Calculated properties

According to r²SCAN, Zn substituting for Cu in K4Cu2SbBi (space group Amm2) (1 in 8) has a cell parameter a of 6.278 Å, a unit-cell edge length b of 10.62 Å, a unit cell dimension c of 8.068 Å, a mean dopant-site bond length (CN = 3) of 2.582 Å and an atomic volume change ΔΩ/Ω0 of 0.955 %. According to r²SCAN, Cu substituting for Pt (site 2 of 4) in CaY3Pt8 (space group P3m1) (1 in 24) has a cell parameter a of 5.430 Å, a unit cell dimension c of 8.748 Å, a mean dopant-site bond length (CN = 6) of 2.636 Å and an atomic volume change ΔΩ/Ω0 of -0.565 %. At the r²SCAN level, AlGa5N5As (space group P3m1) shows a cell parameter a of 3.282 Å and a unit cell dimension c of 16.51 Å. At the r²SCAN level, Sc6O5 (space group C2/m) shows a cell parameter a of 5.472 Å, a unit-cell edge length b of 9.442 Å and a unit cell dimension c of 5.462 Å. According to r2SCAN+D3(BJ), AuInTe2 (space group Pbcn) has a cell parameter a of 6.300 Å, a unit-cell edge length b of 13.03 Å and a unit cell dimension c of 6.241 Å. According to r²SCAN, Rb2P3 (space group Fmmm) has a cell parameter a of 9.015 Å, a unit-cell edge length b of 9.693 Å and a unit cell dimension c of 14.72 Å. As measured, Rb2P3 (Fmmm) has a = 9.01, b = 9.641, c = 14.629 Å (diffraction, on the paper's own axes). According to r²SCAN, WCrCo2 (space group P4/mmm) has a cell parameter a of 3.600 Å and a unit cell dimension c of 3.610 Å. According to r²SCAN, Cd5Zn5S8Se2 (space group Cm) has a cell parameter a of 28.94 Å, a unit-cell edge length b of 3.987 Å and a unit cell dimension c of 8.033 Å. According to r2SCAN+D3(BJ), a W-for-In substitution in InSiTe3 (space group P-31m) (1 in 6) has a cell parameter a of 7.054 Å, a unit cell dimension c of 7.156 Å, a mean dopant-site bond length (CN = 6) of 2.827 Å and an atomic volume change ΔΩ/Ω0 of -1.238 %. At the r2SCAN+rVV10 level, a Cl-for-Se substitution (site 4 of 5) in Sn4Ge4S3Se5 (space group Pm) (1 in 10) shows a cell parameter a of 9.153 Å, a unit-cell edge length b of 3.843 Å, a unit cell dimension c of 11.10 Å, a mean dopant-site bond length (CN = 3) of 2.880 Å and an atomic volume change ΔΩ/Ω0 of -0.301 %. At the r2SCAN+D3(BJ) level, Sn3Pt2S8Se2 (space group P3m1) shows a cell parameter a of 3.643 Å and a unit cell dimension c of 28.49 Å. At the r²SCAN level, Ba substituting for La in rhombohedral LaGaO3 (space group R-3c) (1 in 8) shows a cell parameter a of 5.550 Å, a unit cell dimension c of 13.37 Å, a mean dopant-site bond length (CN = 3) of 2.610 Å and an atomic volume change ΔΩ/Ω0 of 0.842 %. According to r²SCAN, P substituting for C in Y2CS (space group R-3m) (1 in 7) has a cell parameter a of 3.760 Å, a unit cell dimension c of 19.09 Å, a mean dopant-site bond length (CN = 6) of 2.717 Å and an atomic volume change ΔΩ/Ω0 of 2.266 %. At the r²SCAN level, a Fe-for-Cu substitution (site 3 of 3) in Cu3CoY4 (space group Pmm2) (1 in 12) shows a cell parameter a of 3.798 Å, a unit-cell edge length b of 4.288 Å, a unit cell dimension c of 10.27 Å, a mean dopant-site bond length (CN = 9) of 2.810 Å and an atomic volume change ΔΩ/Ω0 of -0.346 %. At the HSE06 level, Zn substituting for Si in SiN2 (space group Pa-3) (1 in 16) shows a cell parameter a of 4.442 Å, a mean dopant-site bond length (CN = 6) of 2.001 Å and an atomic volume change ΔΩ/Ω0 of 1.461 %. At the r²SCAN level, WMoO6 (space group P4mm) shows a cell parameter a of 5.296 Å and a unit cell dimension c of 4.014 Å. According to r²SCAN, a Ga-for-Ge substitution (4-fold site) in Co4MnGe6 (space group I-42m) (1 in 18) has a cell parameter a of 6.083 Å, a unit cell dimension c of 8.565 Å, a mean dopant-site bond length (CN = 4) of 2.362 Å and an atomic volume change ΔΩ/Ω0 of -0.031 %. At the r²SCAN level, Cd substituting for Au (8-fold site) in Zr4NbAu3 (space group P4/mmm) (1 in 12) shows a cell parameter a of 3.354 Å, a unit cell dimension c of 14.28 Å, a mean dopant-site bond length (CN = 8) of 3.033 Å and an atomic volume change ΔΩ/Ω0 of 0.563 %. According to r²SCAN, a Nb-for-Ti substitution in Cr4TaTi (space group F-43m) (1 in 4) has a cell parameter a of 6.869 Å, a mean dopant-site bond length (CN = 16) of 2.892 Å and an atomic volume change ΔΩ/Ω0 of 0.524 %. At the r²SCAN level, In3Se2S2 (space group R3m) shows a cell parameter a of 8.028 Å and a unit cell dimension c of 19.48 Å. At the r²SCAN level, ZnHg5SeTe5 (space group P1) shows a cell parameter a of 4.535 Å, a unit-cell edge length b of 9.087 Å and a unit cell dimension c of 10.21 Å. At the PBEsol level, a (110) film of Sr4Ca3 (about 10 Å thick ({110} on the underlying cubic axes)) shows a cell parameter a of 6.466 Å, a unit-cell edge length b of 31.09 Å, an average nearest-neighbor distance of 3.759 Å and an out-of-plane distance between the outermost atoms of 6.371 Å. At the r²SCAN level, SnInZr (space group Cmcm) shows a cell parameter a of 4.170 Å, a unit-cell edge length b of 15.57 Å and a unit cell dimension c of 4.197 Å. According to r2SCAN+rVV10, an In-for-Sb substitution (site 2 of 2) in GeSb2Te4 (space group R3m) (1 in 8) has a cell parameter a of 4.208 Å, a unit cell dimension c of 42.80 Å, a mean dopant-site bond length (CN = 6) of 3.036 Å and an atomic volume change ΔΩ/Ω0 of -0.886 %. According to r²SCAN, a La-for-Ca substitution (18-fold site) in Zn7Pt4Ca3 (space group P-1) (1 in 6) has a cell parameter a of 4.282 Å, a unit-cell edge length b of 8.064 Å, a unit cell dimension c of 8.361 Å, a mean dopant-site bond length (CN = 18) of 3.389 Å and an atomic volume change ΔΩ/Ω0 of 0.662 %. According to r²SCAN, Si4CSn3 (space group P-4m2) has a cell parameter a of 3.932 Å, a unit cell dimension c of 11.48 Å, a density ρ of 4.496 g/cm³, an average nearest-neighbor distance of 2.394 Å and an average distance from Sn to its 4 nearest neighbors of 2.542 Å. According to r²SCAN, SnSi3C2Ge2 (space group Fmm2) has a cell parameter a of 6.433 Å, a unit-cell edge length b of 7.680 Å, a unit cell dimension c of 10.62 Å, a density ρ of 4.711 g/cm³, an average nearest-neighbor distance of 2.082 Å and a closest atom–atom distance of 1.893 Å. According to r²SCAN, a Pd-for-Au substitution in CuAuYMg (space group F-43m) (1 in 8) has a cell parameter a of 6.758 Å, a mean dopant-site bond length (CN = 8) of 2.901 Å and an atomic volume change ΔΩ/Ω0 of -0.467 %. According to PBEsol, Co2NiAl (space group I-4m2) has a cell parameter a of 3.626 Å and a unit cell dimension c of 6.655 Å. According to r²SCAN, a Li-for-Pd substitution in Zn7Pd (space group Fm-3m) (1 in 4) has a cell parameter a of 7.647 Å, a mean dopant-site bond length (CN = 12) of 2.700 Å and an atomic volume change ΔΩ/Ω0 of 0.403 %. At the PBEsol level, Sn4S5 (space group I4/m) shows a cell parameter a of 8.795 Å, a unit cell dimension c of 5.542 Å, a density ρ of 4.920 g/cm³, an average nearest-neighbor distance of 2.687 Å and a closest atom–atom distance of 2.684 Å. At the r²SCAN level, a Se-for-As substitution in Al4P2AsSb (space group Amm2) (1 in 6) shows a cell parameter a of 4.026 Å, a unit-cell edge length b of 8.052 Å, a unit cell dimension c of 11.44 Å, a mean dopant-site bond length (CN = 4) of 2.574 Å and an atomic volume change ΔΩ/Ω0 of 0.022 %.